DFT results

r2SCAN gives cubic niobium aluminum antimonide (Nb<sub>6</sub>AlSb) (Pm-3, cubic) a calculated band gap with spin-orbit coupling of 0.00 eV.

r2SCAN predicts that rhombohedral Rh-Pt-Sn compound Rh<sub>2</sub>PtSn<sub>4</sub> (R-3m, rhombohedral) has a calculated band gap with spin-orbit coupling of 0.00 eV.

r2SCAN predicts that tetragonal Sc-V-Pt compound ScVPt<sub>6</sub> (P4/mmm, tetragonal) has a calculated band gap with spin-orbit coupling of 0.00 eV.

r2SCAN predicts that orthorhombic Rb-Hg compound RbHg<sub>2</sub> (Imma, orthorhombic) has a calculated band gap with spin-orbit coupling of 0.00 eV.

r2SCAN predicts that orthorhombic ytterbium ruthenium boride (YbRuB<sub>4</sub>) (Pbam, orthorhombic) has a calculated band gap with spin-orbit coupling of 0.00 eV.

r2SCAN+rVV10 gives La4SiSbN (Cmcm) a calculated band gap with spin-orbit coupling of 0.00 eV.

r2SCAN gives hexagonal hafnium iridium arsenide (Hf<sub>6</sub>IrAs<sub>2</sub>) (P-62m, hexagonal) a calculated band gap with spin-orbit coupling of 0.00 eV.

r2SCAN gives tetragonal Ca<sub>7</sub>O<sub>2</sub>Sb<sub>3</sub> (I4/mmm, tetragonal) a calculated band gap with spin-orbit coupling of 0.00 eV.

HSE06 gives YSnOSe2 (P4/nmm) a calculated band gap with spin-orbit coupling of 0.00 eV.

HSE06 gives orthorhombic tungsten diarsenide (WAs<sub>2</sub>) (Cmc2<sub>1</sub>, orthorhombic) a calculated band gap with spin-orbit coupling of 0.00 eV.

r2SCAN+rVV10 gives bismuth-IV a calculated band gap with spin-orbit coupling of 0.00 eV. When Bi (phase not stated) is measured, the band gap is 0.8 eV (monolayer, planar honeycomb bonded to SiC(0001), topologically nontrivial gap).

r2SCAN predicts that hexagonal La-Pt-Al compound LaPt<sub>4</sub>Al<sub>6</sub> (P-6m2, hexagonal) has a calculated band gap with spin-orbit coupling of 0.00 eV.

r2SCAN predicts that rhombohedral lithium calcium platinum oxide (LiCa<sub>3</sub>PtO<sub>6</sub>) (R-3c, rhombohedral) has a calculated band gap with spin-orbit coupling of 0.00 eV.

r2SCAN+rVV10 gives tetragonal uranium platinum antimonide (U<sub>2</sub>PtSb<sub>4</sub>) (P-4m2, tetragonal) a calculated band gap with spin-orbit coupling of 0.00 eV.

r2SCAN predicts that Sc5IrGa2 (I4/mcm) has a calculated band gap with spin-orbit coupling of 0.00 eV.

r2SCAN+rVV10 gives TaPdTe5 (Cmcm) a calculated band gap with spin-orbit coupling of 0.00 eV. When it is measured, the band gap is 0 eV (layered orthorhombic, metallic, no gap).

r2SCAN gives orthorhombic V-Rh-Ir compound V<sub>2</sub>RhIr (Cmmm, orthorhombic) a calculated band gap with spin-orbit coupling of 0.00 eV.

r2SCAN predicts that La2Rh5Zn2Sn (P4/mbm) has a calculated band gap with spin-orbit coupling of 0.00 eV.

r2SCAN gives monoclinic Ru-Pd-Pt compound Ru<sub>2</sub>PdPt<sub>8</sub> (C2/m, monoclinic) a calculated band gap with spin-orbit coupling of 0.00 eV.

r2SCAN+U gives CsPu2F8 (C2/m) a calculated band gap with spin-orbit coupling of 0.00 eV.

r2SCAN predicts that Ti2WB6 (P6/mmm) has a calculated band gap with spin-orbit coupling of 0.00 eV.

HSE06 predicts that rhombohedral bismuth rhodium oxide (Bi<sub>8</sub>Rh<sub>8</sub>O<sub>27</sub>) (R3m, rhombohedral) has a calculated band gap with spin-orbit coupling of 0.00 eV.

r2SCAN predicts that tetragonal Sc-Mg-Au-Zn compound Sc<sub>2</sub>Mg<sub>3</sub>Au<sub>2</sub>Zn (P-4m2, tetragonal) has a calculated band gap with spin-orbit coupling of 0.00 eV.

HSE06 gives TaBS (P-3m1) a calculated band gap with spin-orbit coupling of 0.00 eV.